formula, space group, system, method, remark, result, experimental value
Sb₂S₃, R3̄m, "2D sheet, 1 layer", DFT (LDA), -, electron affinity (EA) 5.41 eV, -
Ga2AsSb, P3m1, "(11-20) surface, 8.4 Å film", optB86b-vdW, doubtful: it includes the strain energy of another functional's geometry, surface energy γ 0.54 J m-2, -
CuInSe₂, P3m1, -, DFT-PBEsol, doubtful, elastic stiffness constant C44 12.75 GPa; isotropic Poisson ratio (VRH) 0.372; aggregate compressional wave velocity VP 3.799 km/s; transverse sound velocity vt of the polycrystalline aggregate 1.716 km/s; Debye characteristic temperature from elastic data 199.9 K, "CuInSe2 (I-42d): Poisson's ratio 0.35 (polycrystal, 295 K, from pulse-echo speeds of sound), longitudinal speed of sound 4.143 km/s (polycrystal, 295 K, ultrasonic pulse-echo); CuInSe2 (chalcopyrite, I-42d): Debye temperature 221.9 K; CuInSe2 (diamond-like, I-42d): transverse speed of sound 2.1 km/s (literature experiment)"
Hf₃SnSe₂S₆, -, "neutral sulfur vacancy (V_S) (next to 2 Hf and 1 Sn) in a sheet, 36-atom cell", DFT-r2SCAN, -, thickness between the outermost atoms 3.521 Å; mean outward displacement of first-shell atoms from the defect site 0.196 Å; maximum host-atom displacement 0.500 Å, -
TlGa₃Ge₄Te₄, Cm, "2D sheet, 2 layers", PBE0+D3(BJ), "doubtful: the step to a band edge, which was taken from another method's bands, may not hold here", electron affinity (EA) 3.86 eV, -
PbSnSSe, R3m, "nitrogen-on-sulfur substitution (N_S), 25% N", rev-vdW-DF2, -, theoretical energy separation between the highest filled and lowest empty states 0.000 eV, -
HgTe, -, "(110) thin film, about 7 Å thick", DFT (LDA), -, electron affinity (EA) 4.44 eV, -
LaSc3, Pm-3m, -, DFT-PBEsol, -, "DOS near EF (about ±0.4 eV) 1.660 states/eV per atom; polycrystalline shear modulus in the Voigt-Reuss-Hill approximation 15.82 GPa; E_Hill 42.54 GPa; mixing enthalpy (reference states: La and Sc, both in space group Fm3̄m) 52.14 meV per atom; isotropic Poisson ratio (VRH) 0.344", -
CuCrS2, R3m, "(11-20) surface, 6.9 Å film", DFT-r2SCAN, doubtful: it includes the strain energy of another functional's geometry, surface energy γ 0.83 J m-2, -
TiO2-II, Pbcn, -, MACE-MPA-0 (machine-learned potential), -, volume 10.6 Å^3/atom, TiO2 (P42/mnm): volume 10.38 Å³/atom (diffraction)
TiVP₂Te₆, C2, "selenium-on-phosphorus substitution (Se_P), 25% Se", DFT (LDA), -, DOS near EF (about ±0.4 eV) 0.672 states/eV per atom; spin polarization near EF 29.00 %; cell spin magnetic moment 3.657 Bohr magnetons; maximum spin magnetic moment on a single atom 1.746 Bohr magnetons, -
Mo₃Si₅C₈, P3m1, -, DFT-r2SCAN, -, DOS near EF (about ±0.4 eV) 0.378 states/eV per atom, -
ordered CdS₀.₅Se₀.₅, P3m1, "neutral cadmium vacancy (V_Cd) (next to 1 S and 3 Se), 32-atom cell", DFT-PBEsol, -, theoretical energy separation between the highest filled and lowest empty states 0.000 eV, -
ordered Hf₀.₅Zr₀.₅VS₄, P1, -, DFT (LDA), -, maximum spin magnetic moment on a single atom 1.145 Bohr magnetons, -
NbWS₂Se₂, P6̄m2, -, SCAN, doubtful, DOS near EF (about ±0.4 eV) 0.398 states/eV per atom, -
B2 HfRu, Pm3̄m, -, DFT-PBE, -, enthalpy of formation -0.80 eV/atom, formation enthalpy -184 kJ/mol (by calorimetry)